Calculated properties

[rVV10] PtNiCu2 in P4mm: DOS within ~0.4 eV of E_F = 1.011 states/eV per atom
[HSE06] MgSe₂ (magnesium selenide) in C2/m, (001) surface plane, slab thickness = 9.7 Å: calculated E_g (direct) = 2.221 eV
[r2SCAN] dimolybdenum nitride (Mo₂N) in Pmmn, neutral V_{Mo} defect (14-fold site), 24 atoms per supercell: DOS within ~0.4 eV of E_F = 0.482 states/eV per atom
[r2SCAN+D3(BJ)] BaH₅O₃Br in P4/nmm, N_{O} defect (1-fold site), substitution level 1/12: unit-cell parameter a = 4.570 Å, cell length c = 11.71 Å, ⟨d_NN⟩ at the dopant site = 1.020 Å, change in cell volume per atom = 0.975 %
[HSE06] trilithium tantalate (Li₃TaO₄) in C2/m, (010) surface plane, slab thickness = 4.6 Å: surface energy per unit area = 1.89 J/m2
[PBEsol+D3] AlIn₄P₂Sb₃ in C2 (remark: doubtful: the gap is so narrow that the bands may be inverted): electron effective mass m* = 0.03 mₑ
[r2SCAN] intermetallic Y₃PtGa₃Sn₂ (101̄0) in P6̄2m, slab thickness = 18.8 Å: mean nearest-neighbour distance = 2.786 Å, separation of the film's two opposite outermost atomic planes = 17.13 Å, smallest interatomic separation = 2.587 Å
[HSE06] BaMgAu in P4/nmm, (101) surface, 4.0 Å film (remark: doubtful): DOS within ~0.2 eV of E_F = 0.430 states/eV per atom
[mTASK] silver antimony disulfide (AgSbS₂) in P2/c, (001) surface plane, slab thickness = 5.4 Å: calculated E_g (direct) = 1.670 eV [experiment: bulk AgSbS2 (miargyrite, monoclinic, Cc): band gap = 1.72 eV (powder, diffuse reflectance spectroscopy)]
[r2SCAN] Ta₄GaC₃ (tantalum gallium carbide) in P6₃/mmc, Si_{Ga} defect, 25% Si-doped: unit-cell parameter a = 3.146 Å, cell length c = 23.54 Å, average bond length at the dopant site (12 nearest neighbors) = 2.898 Å, change in cell volume per atom = -0.550 %
[r2SCAN] NaSrTa₂O₆ (sodium strontium tantalum oxide) in Cmmm, neutral V_{O} defect (site 2 of 3), 30 atoms per supercell: DOS within ~0.4 eV of E_F = 0.223 states/eV per atom
[LDA] silver monochloride (AgCl) in R3m, S_{Cl} defect (site 2 of 4), substitution level 1/16 (remark: doubtful: the moment doesn't fit the electron count, so bands are partly filled on this k-mesh): cell spin magnetic moment = 0.776 Bohr magnetons, maximum local spin moment = 0.294 Bohr magnetons